orthorhombic Ga2BN2P [No. 44], (1 0 0) slab, 6.4 Å slab
functional: HSE06
electron affinity: 3.23 eV

YFBr2 [P63/mmc], sheet, 3 layers
functional: LDA
electron affinity: 3.90 eV

monoclinic Sr5N2Se2 [No. 12], (1 0 0) slab, 11.5 Å slab
functional: PBEsol
electron affinity: 2.48 eV

orthorhombic ZrCuGaSe3 [No. 63], (0 1 0) slab, 13.4 Å slab
functional: HSE06
electron affinity: 3.93 eV

Zr2N2S [P-3m1], (11-20) surface, 3.6 Å film
functional: HLE17
electron affinity: 4.46 eV

orthorhombic Na5InO4 [No. 59], (1 0 0) slab, 11.0 Å slab
functional: LDA
electron affinity: 2.85 eV

Na3LaCl6 [R-3], (11-20) surface, 14.0 Å film
functional: HLE17
electron affinity: 6.64 eV

hexagonal strontium nickelate [No. 186], (10-10) slab, 9.3 Å slab
functional: r2SCAN+rVV10
electron affinity: 2.84 eV

BaCaS2 [P63/mmc], (11-20) surface, 8.3 Å film
functional: LDA
electron affinity: 1.60 eV

monoclinic WMoS2Se2 [No. 12], sheet, 1L nanosheet
functional: vdW-DF3-opt2
remark: doubtful
electron affinity: 3.73 eV

CsRbCaCl4, (100) film, about 8 Å thick, with Ba for the outermost Ca
functional: PBEsol
electron affinity: 1.65 eV

BaZnGe, (11-20) film, about 9 Å thick, with Sr for the outermost Ba
functional: r²SCAN
electron affinity: 3.35 eV

triclinic KHSe3 [No. 2], (0 0 1) slab, 18.9 Å slab
functional: r²SCAN
electron affinity: 3.86 eV

monoclinic CoTeI [No. 11], sheet, 2-layer
functional: TASK
electron affinity: 3.97 eV

rhombohedral tellurium trioxide [No. 167], (10-10) slab, 4.3 Å slab
functional: r²SCAN
remark: doubtful: the cells may differ in a second way, such as a distortion that only some of them made, so their differences needn't come from the stated change
electron affinity: 7.22 eV

hexagonal AlB2N3 [No. 193], sheet, 5-layer
functional: r²SCAN
electron affinity: 1.75 eV

Sn2GeSi [I-42d], (110) surface, 6.4 Å film, hydrogen-capped
functional: r²SCAN
electron affinity: 3.34 eV

rhombohedral BiAsSe3 [No. 160], sheet, 2-layer
functional: vdW-DF-C09
electron affinity: 5.00 eV

Cu2FeAlO4 [P-3m1], (10-10) surface, 7.3 Å film
functional: HSE06
remark: doubtful: this k-mesh is coarse for a metal
electron affinity: 4.38 eV

wolframite-type magnesium tungsten oxide, (0 0 1) slab, 7.4 Å slab
functional: PBE0@PBE
electron affinity: 3.17 eV

Al2SiSe [I-42d], (110) surface, 10.1 Å film
functional: r²SCAN
electron affinity: 4.50 eV

InNbO3, sheet
functional: HISS
electron affinity: 2.84 eV

monoclinic MgSbSe2Br [No. 12], (1 1 0) slab, 11.3 Å slab
functional: PBEsol
electron affinity: 4.18 eV

orthorhombic InAlS2 [No. 46], (0 1 0) slab, 4.5 Å slab
functional: HSE06
electron affinity: 3.17 eV

hexagonal zirconium diselenide [No. 186], sheet, 3-layer
functional: r2SCAN+D3(BJ)
remark: doubtful
electron affinity: 5.27 eV
experiment: ZrSe2 (P-3m1): electron affinity = 5.02 eV ((001) face, photoemission threshold minus known band gap)

brookite TiO2 [Pbca], (010) surface, 4.6 Å film
functional: r²SCAN
electron affinity: 4.66 eV
experiment: TiO2 (rutile, P42/mnm): electron affinity = 3.9 eV (approximate)

Li2PtBr6 [P-31m], sheet, 2 layers
functional: HSE12s
electron affinity: 4.92 eV

monoclinic HfTiS4 [No. 12], sheet, 3-layer
functional: HISS
electron affinity: 5.46 eV

monoclinic InGaS2Se [No. 8], (0 1 0) slab, 5.7 Å slab
functional: HSE06
electron affinity: 3.87 eV

orthorhombic Ga3N2P [No. 44], (1 0 0) slab, 5.1 Å slab
functional: LDA
electron affinity: 4.57 eV

orthorhombic BaSrCdAs2 [No. 36], (1 0 0) slab, 9.0 Å slab
functional: r²SCAN
electron affinity: 2.81 eV

orthorhombic BaCdS2 [No. 62], (0 0 1) slab, 6.9 Å slab
functional: HSE06
electron affinity: 3.42 eV